Formula & Space group & System & Theory & Remark & Result & experiment \\
\hline
TaZrO$_4$F & P222$_1$ & - & HSE06+BSE & - & binding energy of the first direct exciton 0.893 eV; BSE refractive index at 589 nm 2.138 & - \\
diplatinum silicide & Immm & - & HISS & - & V/N 14.1 A^3/atom & Pt2Si (I4/mmm): volume = 15.49 Å³/atom (diffraction) \\
Bi$_2$Mg$_2$Sr & I4/mmm & - & hybrid DFT (HSE06) & - & calculated band-gap energy 0.43 eV & - \\
MoCdInF6 & P312 & - & DFT-PBEsol & - & elastic constant C$_{33}$ 23.62 GPa; elastic constant C$_{44}$ 9.85 GPa; highest spin moment of any atom 1.903 μB; isotropic Poisson ratio (VRH) 0.362; v$_L$ (polycrystal) 3.054 km s⁻¹; transverse wave speed c$_T$ in a polycrystalline solid 1.419 km s⁻¹ & - \\
Zn$_2$CdMgTe$_4$ & Amm2 & - & DFT-PBEsol & - & V/N 30.7 A^3/atom & - \\
NiLiPd$_6$Pt$_4$ & I4/mmm & - & MACE-MPA-0 (machine-learned potential) & - & bulk modulus B$_0$ 168 GPa & - \\
Sr$_2$Br$_3$Cl & P$\bar{4}$m2 & - & DFT-PBEsol & - & signed birefringence (n$_ε$ − n$_ω$) -0.001 & - \\
Ca2IrPt3 & R-3m & - & DFT (r2SCAN) & - & mass density 12.91 g/cm^3; average nearest-neighbor distance 2.837 Å; lattice constant a 5.391 Å; lattice parameter c 13.15 Å; ⟨d$_{NN}$⟩ (Ir site, 6-fold coordination) 2.688 Å & - \\
Zn$_3$Ca$_2$ & Immm & - & DFT (LDA) & - & calculated band-gap energy 0.00 eV & - \\
CoW$_2$Ta$_3$ & P4/mmm & at the lattice parameters of Ta$_3$W$_2$Mo & SevenNet-l3i5 (machine-learned potential) & without LO-TO splitting & top zone-centre optical mode 155 cm^-1 & - \\
CoLiBr$_4$ & I$\bar{4}$ & - & PET-OMat-S (machine-learned potential) & - & formation energy from the elements -0.83 eV atom⁻¹ & - \\
YInSc$_3$N$_5$ & Imm2 & - & DFT-PBEsol & - & V/N 12.1 A^3/atom & - \\
ferroelectric orthorhombic zirconia & - & - & DFT (r2SCAN) & without LO-TO splitting & top zone-centre optical mode 724 cm^-1 & ZrO2 (monoclinic, P21/c): highest zone-centre phonon = 753 cm⁻¹ (powder, Raman spectroscopy) \\
Sn$_2$Si$_3$ & Imm2 & - & hybrid DFT (HSE06) & - & formation energy from the elements 0.16 eV atom⁻¹ & - \\
InScCaMg & F$\bar{4}$3m & - & SG4 & - & formation energy from the elements -0.27 eV atom⁻¹ & - \\
Sn$_2$Zn$_2$Mg$_4$CaSr & Amm2 & - & r2SCAN+D3(BJ) & - & electronic density of states near the Fermi level (within about 0.2 eV) 0.357 states/eV per atom & - \\